With LDA, we obtain for an OsPt4(10-11) slab [R-3m, #166] (7.1 Å thin film) a computed energy gap of 0.00 eV. Calculations on neutral antisite Te on the P sublattice (3-fold site) in P4Te3 [R-3m, #166] (28-atom supercell, Te-rich conditions) with LDA (remark: doubtful: it includes the strain energy of another functional's geometry) yield a defect formation energy of 0.30 eV. Calculations on a neutral Li-on-P antisite in Li5VP2O9 [I4/mcm] (34-atom cell) with GGA-PBE yield a total spin magnetic moment of the cell of 2 μB and a max. atomic spin moment ms of 0.680 μB. Experimentally, ZrSi (Pnma) has a formation enthalpy of -37 kcal/mol (FeB type, 298 K). With PET-OMAD-S (machine-learned potential), we obtain for alpha-ZrSi a ΔEf of -1.03 eV/atom. Calculations on the (110) surface of K2Zn6O7 [P42/mnm] (7.7 Å film) with WC yield a valence band maximum below the vacuum level of 3.51 eV. Experiment gives Bi2O2Se (I4/mmm) a formation enthalpy of -437.7 kJ/mol (298 K, temperature dependence of measured decomposition pressure). With SevenNet-l3i5 (machine-learned potential), we obtain for Bi2O2Se [I4/mmm, #139] a ΔEf of -0.98 eV/atom. In the lab, CdTe (F-43m) shows a volume of 34.01 Å³/atom (diffraction). Calculations on wurtzite CdTe with bond-order (force field) yield a V/N of 34.1 Å^3/atom. With HSE06@PBE, we obtain for neighborite (NaMgF3) a computed energy gap of 9.33 eV. Calculations on a two-dimensional (2D) nanosheet of ordered InTe0.5Se0.5 with LDA (remark: doubtful) yield a CBM depth below vacuum of 4.67 eV. With WC, we obtain for a neutral Te vacancy (next to 3 Ge and 3 Sb) in a sheet of GeSb2Te4 (28-atom cell) (remark: doubtful) a valence band maximum below the vacuum level of 4.31 eV. Calculations on an AgCuAl2(110) slab [P4mm, #99] (6.0 Å thin film) with GGA-PBE yield an average DOS within approximately ±0.2 eV of the Fermi level of 0.363 states/eV per atom. Calculations on a neutral Cu interstitial in In5Al2P7 [R3m] (42-atom cell, from the pure elements) with SevenNet-l3i5 (machine-learned potential) yield a defect formation energy of 0.79 eV. With PBE+D3(BJ), we obtain for a sheet of WSSe [R3m] (4 layers) an average nearest-neighbor distance of 2.454 Å, a thickness t measured between outermost atomic centres of 22.08 Å and an average layer spacing d_avg of 6.271 Å. Calculations on B6N3As2P [P31m, #157] with MS2 (remark: doubtful: it includes the strain energy of another functional's geometry) yield a ΔE_mix vs. P3m1 B2NP and P3m1 B2NAs of -1.480 meV per atom. With GGA-PBE, we obtain for Ge2Sn [P-3m1, #164] an average DOS within approximately ±0.2 eV of the Fermi level of 0.098 states/eV per atom. With r²SCAN+rVV10, we obtain for Ga substituting for Si (next to 3 N and 1 O) in BaSi6N8O [Cm, #8] (on 1 of 12 sublattice sites) (remark: doubtful: it includes the strain energy of another functional's geometry) an energy of substitution of 4.26 eV.